{"compound": "KCuMnS2", "space_group": "I-4m2", "method": "GGA-PBEsol", "a [angstrom]": 3.880, "c lattice constant [angstrom]": 13.12, "ρ [g/cm³]": 3.728, "average nearest-neighbor distance [angstrom]": 2.574, "minimum distance between any two atoms [angstrom]": 2.384}
{"compound": "monoclinic HfSnS2Se2", "space_group": "Cm, no. 8", "method": "GGA-PBEsol", "a [angstrom]": 12.82, "b [angstrom]": 7.473, "c lattice constant [angstrom]": 7.332, "conventional unit cell angle β [deg]": 123.8}
{"compound": "rhombohedral In4PAsSb2", "space_group": "R3m, no. 160", "system": "silicon atom occupying an indium lattice site (SiIn) (next to 3 P and 1 Sb), 6.25% Si-doped, under -0.5% (0001) epitaxial strain", "method": "GGA-PBE", "a [angstrom]": 4.471, "c lattice constant [angstrom]": 43.82, "average distance from the dopant site to its 4 nearest neighbors [angstrom]": 2.497, "per-atom volume change ΔV/V0 [%]": -1.045}
{"compound": "tetragonal AlP", "space_group": "I-4m2, no. 119", "system": "at a (001) biaxial strain of -0.8%", "method": "GGA-PBE", "a [angstrom]": 3.866, "c lattice constant [angstrom]": 5.556}
{"compound": "tetragonal CdSnHg2Te2S2", "space_group": "P4/mmm, no. 123", "method": "GGA-PBEsol", "a [angstrom]": 4.052, "c lattice constant [angstrom]": 12.11, "ρ [g/cm³]": 7.952, "average nearest-neighbor distance [angstrom]": 2.865, "mean bond length at the Te site for 6-fold coordination [angstrom]": 2.919, "mean bond length at the S site for 6-fold coordination [angstrom]": 2.919}
{"compound": "monoclinic WMoGeSi3", "space_group": "Cm, no. 8", "system": "arsenic atom occupying a germanium lattice site (AsGe), 25% As doping", "method": "GGA-PBEsol", "a [angstrom]": 8.549, "b [angstrom]": 3.227, "c lattice constant [angstrom]": 6.461, "average distance from the dopant site to its 10 nearest neighbors [angstrom]": 2.662, "per-atom volume change ΔV/V0 [%]": 0.245}
{"compound": "monoclinic Al2GeSiO7", "space_group": "Cm, no. 8", "method": "GGA-PBEsol", "a [angstrom]": 6.352, "b [angstrom]": 7.838, "c lattice constant [angstrom]": 4.925, "ρ [g/cm³]": 3.833, "average nearest-neighbor distance [angstrom]": 1.705, "conventional unit cell angle β [deg]": 109.6}
{"compound": "orthorhombic ZnSb", "space_group": "Pbca", "measured": "a = 6.162 Å (orthorhombic ZnSb, single crystal, 9 K, single-crystal XRD, on the paper's own axes), density = 6.33 g/cm³ (300 K)", "method": "r²SCAN", "a [angstrom]": 6.216, "b [angstrom]": 7.737, "c lattice constant [angstrom]": 8.135, "ρ [g/cm³]": 6.355, "average nearest-neighbor distance [angstrom]": 2.660, "minimum distance between any two atoms [angstrom]": 2.658}
{"compound": "monoclinic H2MnO2", "space_group": "C2/m, no. 12", "method": "rev-vdW-DF2", "a [angstrom]": 5.722, "b [angstrom]": 3.317, "c lattice constant [angstrom]": 4.626}
{"compound": "tetragonal Cs2AgInBr6", "space_group": "I4/mmm, no. 139", "method": "GGA-PBE", "a [angstrom]": 7.928, "c lattice constant [angstrom]": 11.21}
{"compound": "LiMgPtSn", "space_group": "F-43m", "system": "Zn substituting for Mg, 1 in 8", "method": "r²SCAN", "a [angstrom]": 6.418, "average distance from the dopant site to its 8 nearest neighbors [angstrom]": 2.705, "per-atom volume change ΔV/V0 [%]": -0.662}
{"compound": "tetragonal NaSn5", "space_group": "P-421m, no. 113", "measured": "a = 6.285, c = 8.794 Å", "method": "GGA-PBEsol", "a [angstrom]": 6.313, "c lattice constant [angstrom]": 8.718}
{"compound": "4H-SiC", "space_group": "P63mc, no. 186", "system": "aluminum atom occupying a silicon lattice site (AlSi) (site 1 of 2), 1 out of 16", "method": "r²SCAN", "a [angstrom]": 3.084, "c lattice constant [angstrom]": 10.14, "average distance from the dopant site to its 4 nearest neighbors [angstrom]": 1.975, "per-atom volume change ΔV/V0 [%]": 1.041}
{"compound": "tetragonal NaCuSe", "space_group": "P4/nmm, no. 129", "system": "cadmium atom occupying a copper lattice site (CdCu), 1 out of 8", "method": "GGA-PBEsol", "a [angstrom]": 4.066, "c lattice constant [angstrom]": 6.999, "average distance from the dopant site to its 4 nearest neighbors [angstrom]": 2.684, "per-atom volume change ΔV/V0 [%]": 4.848}
{"compound": "C15 CaAl2", "space_group": "Fd-3m, no. 227", "measured": "a = 8.02 Å (C15 Laves)", "method": "r²SCAN", "a [angstrom]": 7.980}
{"compound": "monoclinic GeSi5N8", "space_group": "Pm, no. 6", "method": "r²SCAN", "a [angstrom]": 7.661, "b [angstrom]": 2.934, "c lattice constant [angstrom]": 7.684, "conventional unit cell angle β [deg]": 119.8}